Simulation summary

1. dimolybdenum carbide in Pnnm, No. 58: DFT (r2SCAN) G-modulus 159 GPa, Young's modulus (Y) 406 GPa [observed: Mo2C (Pbcn): shear modulus = 139 GPa (ultrasonic pulse-echo); Mo2C (hexagonal, P63/mmc): Young's modulus = 544 GPa]
2. Ba6Mo5O20(AsO4) in P-1, No. 2, (001) face: DFT (r2SCAN) non-dissociative CH4 adsorption energy E_ads with the chosen functional -0.14 eV
3. BaPtSb in P-6m2, No. 187: DFT (r2SCAN) mass per unit volume 8.42 g cm⁻³, decomposition energy (negative if stable) -65 meV/atom, cohesion energy 4.51 eV atom⁻¹, N(E_F) 0.59 per eV per atom
4. Mn2Fe7Si3 in P2_1/m, No. 11, (100) face: DFT (r2SCAN) WF 3.6 eV
5. lead pyroarsenate in C2/m, No. 12: DFT (r2SCAN) ΔH_f -1.4 eV atom⁻¹
6. L12 yttrium trialuminide, (221) face: DFT (r2SCAN) surface energy σ 1.1 J m⁻²
7. Ti4AlSn2N2 in P-6m2, No. 187: DFT (r2SCAN) computed band gap 0.0 eV
8. Mg5RhPd5Pb in I-4m2, No. 119, (116) face: DFT (r2SCAN) (remark: on (116), S next to Mg and Rh, H to Pd and Rh) DFT-r2SCAN energy of side-by-side H2S dissociation products -2.07 eV